SevenNet-0 (machine-learned potential) predicts that CsRbAu2O4 in Amm2 (at 1 GPa) has a lowest optical phonon at the zone centre (negative if imaginary) of 52.23 cm⁻¹.
DFT-PBEsol gives CsMg4P3 in P4/mmm a lowest optical phonon at the zone centre (negative if imaginary) of 41.59 cm⁻¹, a mean electronic relative permittivity of 6.843 and a long-wavelength refractive index (mean over directions) of 2.616.
DFT-r2SCAN gives BeO in F-43m (-1.5% biaxial strain in the (001) plane) a lowest optical phonon at the zone centre (negative if imaginary) of 719.9 cm⁻¹, a mean lattice thermal conductivity at 300 K of 464.9 W/(m K), a lattice thermal conductivity across the c axis at 300 K of 468.1 W/(m K), a lattice thermal conductivity along the c axis at 300 K of 458.6 W/(m K) and a mean lattice thermal conductivity at 300 K with a single isotope of each element of 478.4 W/(m K). Experimentally, unstrained BeO (P63mc) has a thermal conductivity of 272 W/(m K) (300 K, 99.5% BeO) and a thermal conductivity of 370 W/(m K) (300 K). Experimentally, unstrained BeO (bromellite, P63mc) has a thermal conductivity of 370 W/(m K) (in the basal plane).
Stillinger-Weber (force field) predicts that HgZn5S5Se in P3m1 has a lowest optical phonon at the zone centre (negative if imaginary) of 37.40 cm⁻¹.